Calculated properties

InGa2Sb3 in P3m1, No. 156 by DFT (PBEsol) => volume 30.6 A^3/atom
Ca3Pb in Pm-3m, No. 221, (110)-plane biaxial strain: +2% by PET-OMat-S (machine-learned potential) => volume 34.1 A^3/atom
SrSi2Ge in P4/mmm, at 0.5 GPa by revPBE => volume 21.3 A^3/atom
stannite Cu2HgGeS4 in I-42m, +0.75% uniaxial strain along [110] by DFT (r2SCAN) => volume 20.0 A^3/atom; vs measured: unstrained Cu2HgGeS4 (I-42m): volume 19.84 Å³/atom (diffraction)
NaAgBr2 in P4/mmm, No. 123 by DFT (PBEsol) => volume 24.0 A^3/atom
Fe3Co3Si2 in R3m, No. 160, (0001)-plane biaxial strain: -1.5% by PET-OMat-S (machine-learned potential) => volume 10.9 A^3/atom
InGaPSb in P3m1, +0.5% biaxial strain in the (0001) plane by DFT (PBE) => volume 28.3 A^3/atom
C15 Laves phase BaPt2 by DFT (PBEsol) => volume 20.5 A^3/atom
BaReO3 in Pm-3m, No. 221, (111)-plane biaxial strain: +1% by MACE-MPA-0 (machine-learned potential) => volume 13.6 A^3/atom
ReVAsP in P3m1, No. 156, at 1.5 GPa by DFT (r2SCAN) => volume 14.3 A^3/atom
GeBiSbTe4 in I-4m2, No. 119, at 0.5 GPa by DFT (r2SCAN) => volume 32.2 A^3/atom
α-cristobalite SiO2 in P41212 by MACE-MPA-0 (machine-learned potential) => volume 15.5 A^3/atom; vs measured: volume 14.40 Å³/atom (338 K, diffraction)